| compound | space group | case | theory | remark | highest zone-center phonon [cm-1] | experiment |
|---|---|---|---|---|---|---|
| D022 MoAl3 | - | - | PET-MAD-S 1.6 (machine-learned potential) | without LO-TO splitting | 396 | - |
| half-Heusler ZrCoBi | - | -0.5% uniaxial strain parallel to [001] | PBE | without LO-TO splitting | 209 | - |
| SrAl4 | I4/mmm | (100)-plane biaxial strain: -0.8% | r2SCAN | without LO-TO splitting | 379 | - |
| PbSi3CGe3 | Pmm2 | - | GFN1-xTB (tight binding) | without LO-TO splitting | 731 | - |
| Y2AgO4 | I4/mmm | - | MACE-MPA-0 (machine-learned potential) | without LO-TO splitting | 664 | - |
| iridium monosilicide | Pm-3m | - | PBEsol | without LO-TO splitting | 190 | - |
| zinc-blende Si0.5Ge0.5 | F-43m | - | PBEsol | without LO-TO splitting | 406 | Si0.5Ge0.5 (diamond-type random alloy, Fd-3m): highest zone-centre phonon 490 cm⁻¹ (film, 300 K, Raman scattering) |
| Sb2STe2 | - | sheet, +1.5% biaxial strain in its plane | SevenNet-l3i5 (machine-learned potential) | without LO-TO splitting | 233 | - |
| Al6N5Sb | P3m1 | - | PET-MAD-S 1.6 (machine-learned potential) | without LO-TO splitting | 827 | - |
| Mn2FeTe3 | R-3c | - | PET-OMat-S (machine-learned potential) | without LO-TO splitting | 170 | - |
| TaSi4C5 | R3m | - | PET-MAD-S 1.6 (machine-learned potential) | without LO-TO splitting | 874 | - |
| YSc4GaN6 | Cm | - | PET-OMat-S (machine-learned potential) | without LO-TO splitting | 603 | - |
| tetragonal yttrium oxychloride | - | - | PBE | without LO-TO splitting | 504 | - |
| Co2PtNi | Pmmm | - | PET-OMat-S (machine-learned potential) | without LO-TO splitting | 238 | - |
| ordered Ni2In1.5Al1.5 | P2/m | - | MACE-MPA-0 (machine-learned potential) | without LO-TO splitting | 338 | - |
| ordered Sn0.2Si0.8C | P3m1 | +1.6% (0001) biaxial strain, out-of-plane dimension fixed | GFN1-xTB (tight binding) | without LO-TO splitting | 838 | - |
| HfTiO4 | I41/amd | on the lattice of HfSiO4 | PBEsol | without LO-TO splitting | 1059 | - |
| Sr2HfTaO6 | I4/m | - | PBEsol | without LO-TO splitting | 796 | - |
| STO | R3m | cell parameters taken from BaTiO3 | PBEsol | without LO-TO splitting | 544 | unstrained SrTiO3 (cubic perovskite, Pm-3m): highest zone-centre phonon 546 cm⁻¹ (earlier experimental reports) |
| ordered CsO3I0.5Br0.5 | Cm | (001)-plane biaxial strain: -1% | PBEsol | without LO-TO splitting | 784 | - |
| W2MoSi6 | C222 | (001)-plane biaxial strain: +2% | PET-OMAD-S (machine-learned potential) | without LO-TO splitting | 414 | - |
| NiCuAl | I-4m2 | - | MACE-MPA-0 (machine-learned potential) | without LO-TO splitting | 279 | - |
| MnFe | P4/mmm | (100)-plane biaxial strain: -4.5% | PET-OMat-S (machine-learned potential) | without LO-TO splitting | 279 | - |
| magnesium fluoride | Imma | starting space group Imma | PBE | without LO-TO splitting | 625 | MgF2 (rutile, P42/mnm): highest zone-centre phonon 511.2 cm⁻¹ (single crystal, 300 K, Raman spectroscopy) |